Simulation summary

hexagonal BaFe₄O₇ (space group #176)
functional: DFT-PBEsol
remark: not the ground state; doubtful
volume: 12.1 Å³/atom
observed: volume = 13.27 Å³/atom (diffraction)

VCrB2 (space group C2/m)
functional: SevenNet-0 (machine-learned potential)
volume: 8.7 Å³/atom

orthorhombic Nb₃HfO₈ (space group #47)
functional: DFT-r2SCAN
volume: 12.0 Å³/atom

monoclinic LiMg₃Hf₄Co₆ (space group #6)
functional: DFT-PBEsol
volume: 15.4 Å³/atom